According to DFT-r2SCAN, tetragonal BaRhIrSn₂ (P4/nmm) has a length of lattice vector a of 4.678 Å, a unit-cell edge length c of 10.69 Å, a mass density of 9.513 g cm⁻³ and a ⟨dNN⟩ of 2.850 Å.
At the DFT-r2SCAN level, rhombohedral BaLi₄Sb₂ (R-3m) (under +2.25% shear between [0001] and [11-20]) shows a median photon energy hν for optical transitions of 3.707 eV, an elastic strain energy of 0.735 meV atom⁻¹ and a shear stress of 0.468 GPa.
According to PBEsol+U, tetragonal NdAuIn₃ (I4mm) has a magnetization M of 0.21 Bohr magnetons per atom.
According to DD-RSH-CAM, orthorhombic SiSSe (Pmm2) has a calculated VBM–CBM gap of 2.06 eV.
According to PBEsol+DMFT, hexagonal CrV₂WN₄ (P-6m2) (-3% axial strain in the [0001] direction) has a largest persistent d-electron local moment in the paramagnet of 0.475 Bohr magnetons, a largest instantaneous d-shell magnetic moment of 1.946 Bohr magnetons and a mass enhancement factor of 1.322.
According to DFT-PBEsol, MnPt4Li3 (Pmmm) has a min. optical phonon freq. at Γ (imag. as negative) of 76.11 cm-1.
According to EAM (force field), AuCu2Al3 (P4/mmm) has an elastic constant C11 of 88.90 GPa, an elastic constant C12 of 102.2 GPa, an elastic constant C13 of 87.50 GPa, an elastic constant C33 of 167.9 GPa and an elastic constant C44 of 34.20 GPa.
At the r2SCAN+rVV10 level, orthorhombic HfSiC₂ (Pmm2) shows a mean atomic volume of 12.4 Å³/atom.
According to r2SCAN+SOC, tetragonal HfV₂N (P4/nmm) has a N(E) within ~0.2 eV of EF of 0.823 states/eV per atom.
According to GFN1-xTB (tight binding), 1T-NbSe₂ (+2.4% axial strain in the [1-100] direction) has a mean atomic volume of 17.4 Å³/atom. In experiments on unstrained NbSe2 (P-6m2), the volume is 22.24 Å³/atom (diffraction).
According to DFT (LDA), trigonal CsSnBiBr₆ (P-31m) (remark: doubtful: it includes the strain energy of another functional's geometry) has a ΔE relative to the P312 configuration of 53.53 meV atom⁻¹.
According to PET-OMat-S (machine-learned potential), tetragonal LaGeBi₂ (P4/mmm) (remark: without LO-TO splitting) has a highest optical phonon frequency at Γ of 118 cm-1.